Computed values

Within DFT-PBE, the (11-20) surface of AsGaInN in R3m, #160 (3.7 Å thick layer) (remark: doubtful: the cell's symmetry or starting geometry may have kept it from a lower structure) is found to have an electron affinity of 3.96 eV.
Within PBE+D3, a two-dimensional (2D) nanosheet of rhombohedral Sb2Se3 (3L) is found to have an electron affinity of 4.86 eV. In experiments on Sb2Se3 (Pnma), the electron affinity is 4.15 eV.
The (11-20) surface of CdPb3S4 in R-3m, #166 (8.2 Å thick layer) was studied in DFT-HSE06, where its electron affinity equals 3.07 eV.
Within HSE06@PBE, a neutral missing tellurium atom (site 5 of 6) in a sheet of Bi3SbTe6 (supercell size: 20 atoms) (remark: doubtful) is found to have an electron affinity of 4.20 eV.
The (100) surface of InAlP2 in Pmn21 (4.0 Å film) was studied in DFT-PBE, where its electron affinity equals 3.51 eV.
The (001) surface of CsSrBr3 in Pnma (8.1 Å film) was studied in WC, where its electron affinity equals 1.48 eV.
Within DFT-HSE06, a two-dimensional (2D) nanosheet of Bi2Te3 is found to have an electron affinity of 4.46 eV.
Within DFT-PBE, a (110) film of Ca2SrPBi (about 9 Å thick (on the ordered crystal's own axes), with As for the outermost Bi) is found to have an electron affinity of 3.22 eV.
Within HSE06@PBE, the (11-20) surface of Li2BiNbO6 in R-3 (7.7 Å film) is found to have an electron affinity of 5.64 eV.
The (110) surface of rock-salt AgCl (21.2 Å thick layer) was studied in r2SCAN+rVV10, where its electron affinity equals 4.28 eV. In the lab, AgCl (Fm-3m) shows an electron affinity of 3 eV.
Within PBEsol+D3, the (11-20) surface of AlGaO3 in R3c, #161 (4.9 Å thick layer) is found to have an electron affinity of 4.93 eV.
A two-dimensional (2D) nanosheet of IOY in P4/nmm, #129 (1 ML) was studied in PBE+D3(BJ), where its electron affinity equals 2.71 eV.
The (110) surface of zinc-blende ZnSe in F-43m (6.0 Å film) was studied in DFT-PBEsol, where its electron affinity equals 3.74 eV. When it is measured, the electron affinity is 4.12 eV ((110) face, photoemission ionisation energy minus band gap).
The (10-10) surface of wurtzite AsIn (7.4 Å thick layer) was studied in DFT-PBEsol, where its electron affinity equals 4.12 eV. As measured, AsIn (cubic, F-43m) has an electron affinity of 4.9 eV.
Within HSE06@PBE, the (100) surface of ordered Ba0.5Sr0.5O2 in Pmn2_1, #31 (5.1 Å thick layer) is found to have an electron affinity of 0.84 eV.
Within DFT (LDA), the (10-10) surface of ordered Sn0.25Ge0.75 in P-3m1, #164 (3.6 Å thick hydrogen-passivated film) is found to have an electron affinity of 3.38 eV.
Within DFT (LDA), the (001) surface of diamond cubic Si in Fd-3m (4.1 Å film, hydrogen-capped) is found to have an electron affinity of 3.68 eV.
The (11-20) surface of CdZn4Se5 in R3m (4.0 Å film) was studied in DFT (LDA), where its electron affinity equals 3.58 eV.
A neutral missing tellurium atom (3-fold site) in a sheet of ordered Bi2Te1.5Se1.5 (supercell size: 20 atoms) was studied in DFT-PBE (remark: doubtful), where its electron affinity equals 4.56 eV.
Within DFT-PBEsol, the (001) surface of Sc2AlN3 in I4/mmm (13.0 Å film) is found to have an electron affinity of 3.08 eV.
Within HSE06@PBE, the (110) surface of H6Na2Pt in Fm-3m, #225 (5.1 Å thick layer) is found to have an electron affinity of 1.69 eV.
The (11-20) surface of MgSSeSn in R3m, #160 (5.9 Å thick layer) was studied in HSE06@PBE, where its electron affinity equals 2.94 eV.
The (100) surface of In5P4As in I-4m2 (8.5 Å film) was studied in DFT-r2SCAN, where its electron affinity equals 3.97 eV.
The (001) surface of IIn in Cmcm, #63 (11.7 Å thick layer) was studied in DFT-PBE, where its electron affinity equals 3.44 eV.
Within HSE06@PBE, the (10-10) surface of wurtzite Si0.5Ge0.5 (13.5 Å thick hydrogen-passivated film) is found to have an electron affinity of 3.31 eV.
The (110) surface of ordered Mg0.75Zn0.25O in P4/mmm, #123 (10.6 Å thick layer) was studied in r2SCAN+D4, where its electron affinity equals 1.82 eV.
The (10-10) surface of KMgSb in P6_3mc, #186 (4.2 Å thick layer) was studied in DFT-PBEsol, where its electron affinity equals 2.61 eV.
Within DFT-PBEsol, the (11-20) surface of BiSb in R3m (11.1 Å film) is found to have an electron affinity of 4.33 eV.
A two-dimensional (2D) nanosheet of PtS2 in P-3m1, #164 (4L) was studied in rVV10, where its electron affinity equals 5.04 eV.
Within DFT-PBE, the (010) surface of monoclinic NbO4Y (5.5 Å thick layer) is found to have an electron affinity of 3.09 eV.
Within DFT-PBEsol, a two-dimensional (2D) nanosheet of Bi2S3 is found to have an electron affinity of 5.48 eV.
Within PBE0@PBE, the (11-20) surface of ordered Ga0.5Al1.5O3 in R-3, #148 (9.7 Å thick layer) is found to have an electron affinity of 3.45 eV.